DFT results

ordered Mo$_{3}$Al$_{0.5}$Ga$_{0.5}$ in Pm$\bar{3}$ | PET-MAD-S 1.6 (machine-learned potential) | G$_{H}$ 119.2 GPa | isotropic Young's modulus in the Voigt–Reuss–Hill (VRH) scheme 293.6 GPa | elastic stiffness constant C$_{11}$ 390.4 GPa | elastic stiffness constant C$_{12}$ 78.58 GPa | elastic stiffness constant C$_{44}$ 99.42 GPa | Poisson's ratio ν$_{H}$ in the Hill approximation 0.232
Cd$_{2}$Te$_{3}$Zn in Imm2, ε$_{biax}$ = -3% in the (010) plane, all other strains zero | PBEsol (remark: doubtful) | energy difference ΔE with respect to the unstrained lattice 20.42 meV/atom
CdSnNAs in R3m | PET-OMAD-S (machine-learned potential) | elastic stiffness constant C$_{11}$ 63.13 GPa | elastic stiffness constant C$_{12}$ 86.36 GPa | elastic stiffness constant C$_{13}$ 61.39 GPa | elastic stiffness constant C$_{33}$ 127.4 GPa | elastic stiffness constant C$_{44}$ 13.88 GPa
AlCdInO$_{4}$ in R3m | r2SCAN+D3(BJ)-ATM | mean atomic volume 12.1 A^3/atom
PdSi$_{4}$Ti in R$\bar{3}$m | PBEsol | mean atomic volume 15.7 A^3/atom
ordered In$_{0.5}$Ga$_{0.5}$P$_{0.75}$Sb$_{0.25}$ in Pm | PET-MAD-S 1.6 (machine-learned potential) | Debye temperature Θ$_{D}$ from the average sound velocity 292.5 K
Ga2TeSe in P-3m1, -0.75% uniaxial strain along [1-100] | MACE-MPA-0+D3(BJ) (machine-learned potential) (remark: without LO-TO splitting) | highest optical phonon frequency at Γ 273 1/cm
Rb2InCrF6 in Fm-3m | r2SCAN | largest local magnetic moment (spin contribution) 2.900 μB
elpasolite-type AgCs$_{2}$F$_{6}$In, +3% [001] uniaxial strain | r2SCAN | electron effective mass 0.45 m₀
O$_{5}$Ta$_{2}$ in Pmmn | HSE06 | calculated energy band gap 3.56 eV [experiment: O5Ta2 (phase not stated): band gap = 4.1 eV (approximate value)]
As$_{2}$LiMnSr in I$\bar{4}$m2 | PET-OMat-S (machine-learned potential) | frequency of the lowest Γ-point optical mode (negative values denote imaginary frequencies) 94.55 1/cm
BiFeLa$_{2}$O$_{6}$ in R$\bar{3}$ | PBEsol | mean atomic volume 14.3 A^3/atom
FO$_{4}$Tl in F$\bar{4}$3m | r2SCAN | formation energy from the elements 1.29 eV per atom
La$_{2}$O$_{6}$PtSi in P4/mmm | SevenNet-0 (machine-learned potential) | mean atomic volume 12.6 A^3/atom
vacancy-ordered double perovskite Cs2SnCl6 in Fm-3m, -2% biaxial strain in the (001) plane | PBE | ρ 3.276 g/cc | mean nearest-neighbor separation 2.754 Å | shortest Cs nearest-neighbour distance 3.728 Å | maximum first-shell bond length around cesium 3.798 Å | out-of-plane strain normal to (001) 1.898 %
wurtzite CdS in P6$_{3}$mc | r2SCAN (remark: without LO-TO splitting) | highest optical phonon frequency at Γ 297 1/cm [experiment: CdS (F-43m): highest zone-centre phonon = 246 cm⁻¹ (film, 4.1 nm, 100 K, in situ resonant Raman)]